First-principles data

At the PBEsol+D3(BJ) level, calcium sulphate(110) surface (space group F-43m) (t_film = 6.0 Å) shows a calculated electronic band gap of 5.40 eV. At the revPBE level, MoSi2-type PdTi2(100) surface (t_film = 7.7 Å) shows a calculated electronic band gap of 0.00 eV. At the PBE+D3(BJ) level, WSeTe (space group P63mc) shows a calculated electronic band gap of 0.70 eV. Experiment gives bulk CdSiAs2 (I-42d) a band gap of 1.55 eV. At the r²SCAN level, chalcopyrite cadmium silicon arsenide(110) surface (space group I-42d) (t_film = 6.3 Å) shows a calculated electronic band gap of 0.64 eV. Experiment gives bulk SiC (4H, P63mc) a band gap of 3.26 eV (indirect). At the HSE06@PBE level, 4H-silicon carbide(10-10) surface (space group P63mc) (H-passivated thin film, t = 5.3 Å) shows a calculated electronic band gap of 4.21 eV. In the lab, bulk KSbS2 (C2/c) shows a band gap of 1.67 eV (polycrystal, 300 K, database entry flagged as not calculated). According to HSE06@PBE, KSbS2(001) surface (space group C2/c) (t_film = 5.9 Å) has a calculated electronic band gap of 2.20 eV. In experiments on Si0.5Ge0.5 (alloy, amorphous), the optical gap is 1.43 eV (film, hydrogenated a-Si,Ge:H, about 50 at.% Ge, magnetron sputtered, Tauc plot). At the PBE0@PBE level, the (100) surface of SiGe (space group I-4m2) (5.9 Å film, hydrogen-capped) shows a calculated electronic band gap of 2.78 eV. According to GGA-PBEsol, the (100) surface of Ti2GaSeS2 (space group C2) (3.5 Å film) has a calculated electronic band gap of 0.00 eV. At the GGA-PBEsol level, W2Mo5 intermetallic (space group R-3m) shows a calculated electronic band gap of 0.00 eV. Experiment gives CoFe (phase not stated) a band gap of 0 eV (metallic, no gap). At the GGA-PBE level, CoFe intermetallic (space group P-6m2) shows a calculated electronic band gap of 0.00 eV. According to r²SCAN+D4, a 2D slab of Bi4O4Cl3Br (space group Amm2) (number of layers: 1) has a calculated electronic band gap of 3.07 eV. Experiment gives MoSSe (P3m1) a band gap of 1.96 eV (film, 1 layer, 13 K, scanning tunnelling spectroscopy). According to rVV10, MoSSe (space group P3m1) has a calculated electronic band gap of 0.29 eV. According to PBE0, Si2Ge3C3 (space group R3m) (remark: doubtful: the step to a band edge, which was taken from another method's bands, may not hold here) has a calculated electronic band gap of 1.16 eV. At the r²SCAN+D3(BJ) level, a 2D slab of WReS4 (tungsten rhenium sulfide) (space group C2/m) (2 ML) shows a calculated electronic band gap of 0.00 eV. At the PBE0@PBE level, ZrSiC2(11-20) surface (space group P3m1) (t_film = 6.6 Å) shows a calculated electronic band gap of 1.54 eV. According to HSE06@PBE, Mg3Hg3SeS5 (space group P31m) has a calculated electronic band gap of 1.59 eV. According to r²SCAN, the (10-10) facet of Sc2Al intermetallic (space group P63/mmc) (t_film = 4.2 Å) has a calculated electronic band gap of 0.00 eV. According to r²SCAN+D3(BJ)-ATM, a 2D slab of SnPtSe4 (tin platinum selenide) (space group C2/m) (3 ML) has a calculated electronic band gap of 0.72 eV. At the GGA-PBE level, the (10-10) facet of NiFe intermetallic (space group R-3m) (t_film = 5.7 Å) shows a calculated electronic band gap of 0.00 eV. At the PBE0@PBE level, a sheet of InGaSe2 (space group R3m) (1 layer) shows a calculated electronic band gap of 3.05 eV. At the GGA-PBE level, In3AsSb2(11-20) surface (space group P3m1) (t_film = 6.8 Å) shows a calculated electronic band gap of 0.25 eV. At the GGA-PBE level, the (010) surface of Ge3SSeTe (space group Cm) (6.0 Å film) shows a calculated electronic band gap of 0.66 eV. In experiments on Nb2O5 (phase not stated), the band gap is 3.4 eV (n-type). At the PBE+D3(BJ) level, a 2D slab of niobium(V) oxide (space group P21/m) (number of layers: 1) shows a calculated electronic band gap of 2.87 eV. When bulk AlH3 (R-3c) is measured, the optical gap is 3.72 eV (powder, UV-vis diffuse reflectance absorption edge). According to HSE06, the (11-20) facet of α-alane (AlH3) (t_film = 11.0 Å) has a calculated electronic band gap of 3.12 eV. Experiment gives bulk InSe (P63/mmc) a band gap of 1.34 eV (single crystal, 17 K, optical absorption edge). According to optB86b-vdW, a 2D slab of beta-indium monoselenide (3 ML) has a calculated electronic band gap of 0.81 eV. At the PBE0@PBE level, Bi2Sb2Se3Te3 (space group Cm) shows a calculated electronic band gap of 0.73 eV. At the GW (G₀W₀@PBE) level, SnGeSe2S2 (space group C2) shows a calculated electronic band gap of 2.61 eV. At the PBE+U+D3 level, a 2D slab of SnCuO2 (tin copper oxide) (space group P4mm) (2 ML) shows a calculated electronic band gap of 0.00 eV. Measurements on GaN (P63mc) find a band gap of 3.51 eV (wurtzite, 2 K). At the HSE06@PBE level, wurtzite gallium(III) nitride shows a calculated electronic band gap of 2.92 eV. According to rev-vdW-DF2, a sheet of TiPtSe3Te (space group Pm) (2 layers) has a calculated electronic band gap of 0.00 eV. At the GGA-PBEsol level, the (100) facet of Ru3Pt intermetallic (space group Imm2) (t_film = 4.1 Å) shows a calculated electronic band gap of 0.00 eV. According to vdW-DF-cx, Sc5InN6 (scandium indium nitride) (space group C2/m) has a calculated electronic band gap of 0.63 eV.